BPS4 (space group I-4); MACE-MPA-0 (machine-learned potential); volume 19.5 Å³ per atom [experiment: BPS4 (I222): volume = 22.15 Å³/atom (diffraction)]